Computed values

formula & symmetry & case & method & remark & result & expt. \\
\hline
trigonal magnesium germanium nitride & P3m1 & -2.25% biaxial strain in the (0001) plane, indexed on the ordered cell & GGA-PBE & - & calculated maximum gap around the Fermi energy 0.462 eV; calculated E$_{gap}$ (HOMO-LUMO) 0.462 eV & MgGeN2 (Pna21): band gap 4.28 eV (film, optical transmittance) \\
Pb2HfTiO6 & I4mm & neutral O vacancy (next to 1 Hf), 30-atom cell & B3LYP & - & calculated maximum gap around the Fermi energy 1.687 eV; calculated E$_{gap}$ (HOMO-LUMO) 1.303 eV & - \\
W2SSe3 & P3m1 & As substituting for Se (site 3 of 3), 16.7% As & GGA-PBE & - & calculated maximum gap around the Fermi energy 0.549 eV; calculated E$_{gap}$ (HOMO-LUMO) 0.000 eV & - \\
tetragonal Cd$_{2}$HgTe$_{3}$ & I$\bar{4}$m2 & V$_{\mathrm{Te}}$ (q = 0) (next to 2 Cd and 2 Hg), 30-atom supercell & HSE06@PBE & - & calculated maximum gap around the Fermi energy 1.261 eV; calculated E$_{gap}$ (HOMO-LUMO) 1.261 eV & - \\
trigonal TiSiC$_{2}$ & P3m1 & - & HSE & - & calculated maximum gap around the Fermi energy 1.678 eV; calculated E$_{gap}$ (HOMO-LUMO) 1.678 eV & - \\
zinc-blende magnesium selenide & - & Al$_{\mathrm{Mg}}$, Al doping level: 12.5% & HSE & doubtful: the moment doesn't fit the electron count, so bands are partly filled on this k-mesh & calculated maximum gap around the Fermi energy 2.583 eV; calculated E$_{gap}$ (HOMO-LUMO) 0.000 eV; total magnetic moment per cell 0.750 μ_B; maximum site-projected spin moment 0.103 μ_B & undoped MgSe (zinc blende, F-43m): band gap 4.05 eV (300 K) \\
monoclinic Sc$_{4}$In$_{3}$N$_{7}$ & C2/m & Cd$_{\mathrm{In}}$ (site 1 of 2), 1/6 substitution & r²SCAN & - & calculated maximum gap around the Fermi energy 1.690 eV; calculated E$_{gap}$ (HOMO-LUMO) 0.000 eV & - \\
monoclinic MgZn$_{2}$O$_{3}$ & Cm & La$_{\mathrm{Mg}}$ (site 2 of 2), 1/6 substitution & DFT-LDA & - & calculated maximum gap around the Fermi energy 1.546 eV; calculated E$_{gap}$ (HOMO-LUMO) 0.000 eV & MgZn2O3 (alloy, P63mc): band gap 3.99 eV (film, optical transmission) \\
rhombohedral K$_{4}$HgP$_{2}$ & R$\bar{3}$m & - & HSE06@PBE & - & calculated maximum gap around the Fermi energy 1.622 eV; calculated E$_{gap}$ (HOMO-LUMO) 1.622 eV & - \\
orthorhombic Bi$_{4}$O$_{4}$Cl$_{3}$Br & Amm2 & - & DFT-LDA & - & calculated maximum gap around the Fermi energy 2.312 eV; calculated E$_{gap}$ (HOMO-LUMO) 2.312 eV & - \\
CsAlBr4 & Pnma & - & HSE & - & calculated maximum gap around the Fermi energy 5.455 eV; calculated E$_{gap}$ (HOMO-LUMO) 5.455 eV & - \\
monoclinic Sb$_{4}$Se$_{3}$Te$_{3}$ & Pm & - & PBE+D3(BJ) & - & calculated maximum gap around the Fermi energy 0.581 eV; calculated E$_{gap}$ (HOMO-LUMO) 0.581 eV & Sb2Se1.5Te1.5 (alloy): optical gap 0.09 eV (optical properties) \\